Calculated properties

(001) Ag5Pd4 surface [I4/mmm, no. 139], film 4.0 angstroms in thickness
functional: HSE
remark: doubtful: it includes the strain energy of another functional's geometry
surface energy: 1.14 J/m²

MnPtGe [P-6m2]
functional: PBEsol+SOC
net magnetic moment: 1.17 μB per atom
measured: MnPtGe (P-62c): saturation moment per atom = 1.1 μB (powder, 1.8 K, SQUID magnetometry)

K2MgC2O6 [R-3m], B substituting for C, 1 in 8
functional: HSE
substitution energy: -0.39 eV

Pt2S10Sn3 [P-3m1, no. 164], neutral Sn-on-Pt antisite defect, 45-site supercell
functional: r²SCAN+D3(BJ)
mean outward shift of the defect site's first shell of neighbours: 0.160 Å
largest shift of a host atom: 0.199 Å

AgBaGa6 [P4/mmm, no. 123], neutral vacancy on the Ba sublattice, 32-atom host supercell, chemical potentials taken from the elemental phases
functional: HSE
remark: doubtful: it includes the strain energy of another functional's geometry
formation energy: 3.26 eV

Lu3Pd4 [R-3], neutral Lu vacancy, 28-atom cell
functional: r²SCAN
density of states within about 0.4 eV of the Fermi level: 0.414 states/eV per atom

(010) Ag2BrCl surface [Fmm2, no. 42], film 11.8 angstroms in thickness
functional: HSEsol
remark: doubtful: it includes the strain energy of another functional's geometry
surface energy: 0.09 J/m²

ScFeGe [I4/mmm], (100) surface, 7.8 Å film
functional: r²SCAN
remark: doubtful: it includes the strain energy of another functional's geometry
surface energy: 1.88 J/m²